## hcp titanium
DFT (LDA) results
remark: without LO-TO splitting
highest-frequency Γ mode without LO–TO splitting: 211 1/cm

## Al2PN (space group R3m, #160)
DFT (PBEsol) results
remark: without LO-TO splitting
highest-frequency Γ mode without LO–TO splitting: 640 1/cm

## CaMo2As2 (space group I4/mmm, #139)
vdW-DF results
remark: without LO-TO splitting
highest-frequency Γ mode without LO–TO splitting: 255 1/cm

## wurtzite germanium carbide (space group P6_3mc, #186), under 1.5 GPa
DFT (PBEsol) results
remark: without LO-TO splitting
highest-frequency Γ mode without LO–TO splitting: 771 1/cm

## AlBP2 (space group P-4m2, #115), under 5 GPa
DFT (PBEsol) results
remark: without LO-TO splitting
highest-frequency Γ mode without LO–TO splitting: 692 1/cm

## rhombohedral Al4C3 (space group R-3m), at 4 GPa
DFT (PBEsol) results
remark: without LO-TO splitting
highest-frequency Γ mode without LO–TO splitting: 881 1/cm
experiment: Al4C3 (R-3m): highest zone-centre phonon 864 cm⁻¹ (the highest of six Raman-active modes, at room temperature, by Raman spectroscopy, on a powder)

## Ti3NbN4 (space group Pm-3m, #221)
PET-OMat-S (machine-learned potential) results
remark: without LO-TO splitting
highest-frequency Γ mode without LO–TO splitting: 553 1/cm

## Heusler YPd2In
DFT (PBEsol) results
remark: without LO-TO splitting
highest-frequency Γ mode without LO–TO splitting: 175 1/cm

## rock-salt tin monoarsenide (space group Fm-3m, #225), under 3 GPa
optB88-vdW results
remark: without LO-TO splitting
highest-frequency Γ mode without LO–TO splitting: 74 1/cm

## B2 MgAg
EAM (force field) results
remark: without LO-TO splitting
highest-frequency Γ mode without LO–TO splitting: 236 1/cm

## rock-salt ZnO (space group Fm-3m)
DFT (PBEsol) results
remark: without LO-TO splitting
highest-frequency Γ mode without LO–TO splitting: 236 1/cm
experiment: ZnO (P63mc): highest zone-centre phonon 552 cm⁻¹ (the silent B1 mode, at 10 K, by inelastic neutron scattering, on a single crystal)

## β-elemental tin (space group I4_1/amd, #141)
DFT (PBE) results
remark: without LO-TO splitting
highest-frequency Γ mode without LO–TO splitting: 124 1/cm
experiment: highest zone-centre phonon 126.6 cm⁻¹ (β-Sn, Γ5 mode, zero-pressure value of fit to pressure data, Raman spectroscopy)

## rhombohedral sodium azide, ε_[0001] = +1%, uniaxial
DFT (PBEsol) results
remark: doubtful; without LO-TO splitting
highest-frequency Γ mode without LO–TO splitting: 2180 1/cm

## tetragonal rutile tin(IV) oxide, +3% (001) biaxial strain
DFT (PBEsol) results
remark: without LO-TO splitting
highest-frequency Γ mode without LO–TO splitting: 683 1/cm
experiment: unstrained SnO2 (rutile (cassiterite), P42/mnm): highest zone-centre phonon 773 cm⁻¹ (Raman)

## dipotassium tetrafluorozincate (space group I4/mmm, #139)
SevenNet-l3i5 (machine-learned potential) results
remark: without LO-TO splitting
highest-frequency Γ mode without LO–TO splitting: 385 1/cm

## ZrVGe2 (space group P4/mmm, #123)
DFT (PBEsol) results
remark: without LO-TO splitting
highest-frequency Γ mode without LO–TO splitting: 310 1/cm

## CsCl-type ruthenium monoaluminide, (001) plane strained biaxially by +2.4%, remaining dimensions unchanged
DFT (PBEsol) results
remark: without LO-TO splitting
highest-frequency Γ mode without LO–TO splitting: 293 1/cm

## normal spinel magnesium aluminium oxide, -4.5% (001) biaxial strain
DFT (PBEsol) results
remark: without LO-TO splitting
highest-frequency Γ mode without LO–TO splitting: 779 1/cm
experiment: unstrained MgAl2O4 (cubic spinel, Fd-3m): highest zone-centre phonon 768 cm⁻¹ (single crystal, confocal Raman)

## Mo3Ni (space group Pm-3m, #221)
vdW-DF2 results
remark: without LO-TO splitting
highest-frequency Γ mode without LO–TO splitting: 238 1/cm

## Pb2HgTe3 (space group P-3m1, #164)
PET-OMAD-S (machine-learned potential) results
remark: without LO-TO splitting
highest-frequency Γ mode without LO–TO splitting: 108 1/cm

## hcp hafnium metal
CHGNet 0.3.0 (machine-learned potential) results
remark: without LO-TO splitting
highest-frequency Γ mode without LO–TO splitting: 93 1/cm

## tetragonal platinous sulfide, under 4 GPa
DFT (PBEsol) results
remark: without LO-TO splitting
highest-frequency Γ mode without LO–TO splitting: 494 1/cm

## Li2AgAl (space group F-43m)
DFT (PBEsol) results
remark: without LO-TO splitting
highest-frequency Γ mode without LO–TO splitting: 407 1/cm

## ordered Sc0.5Ga0.5N (space group P3m1, #156)
DFT (PBEsol) results
remark: without LO-TO splitting
highest-frequency Γ mode without LO–TO splitting: 618 1/cm

## L11 PtCu (space group R-3m, #166), uniaxial ε_[0001] = +4.5%, ε⊥ = 0
DFT (PBEsol) results
remark: without LO-TO splitting
highest-frequency Γ mode without LO–TO splitting: 200 1/cm

## AlB2-type TiB2 (space group P6/mmm)
PET-OMAD-S (machine-learned potential) results
remark: without LO-TO splitting
highest-frequency Γ mode without LO–TO splitting: 887 1/cm

## TiSiC2 (space group P-4m2, #115)
DFT (PBEsol) results
remark: without LO-TO splitting
highest-frequency Γ mode without LO–TO splitting: 807 1/cm

## RuCu2Al (space group Fm-3m, #225)
PET-OMAD-S (machine-learned potential) results
remark: without LO-TO splitting
highest-frequency Γ mode without LO–TO splitting: 275 1/cm

## NbWC (space group P4/nmm, #129)
DFT (PBEsol) results
remark: without LO-TO splitting
highest-frequency Γ mode without LO–TO splitting: 717 1/cm

## rock-salt lithium chloride
DFT (PBEsol) results
remark: without LO-TO splitting
highest-frequency Γ mode without LO–TO splitting: 221 1/cm
experiment: LiCl (Fm-3m): highest zone-centre phonon 201 cm⁻¹ (film, far-infrared transmission)

## Na3VSe4 (space group I-43m, #217)
PET-MAD-S 1.6 (machine-learned potential) results
remark: without LO-TO splitting
highest-frequency Γ mode without LO–TO splitting: 357 1/cm

## Na2O (space group Fm-3m)
DFT (PBE) results
remark: without LO-TO splitting
highest-frequency Γ mode without LO–TO splitting: 268 1/cm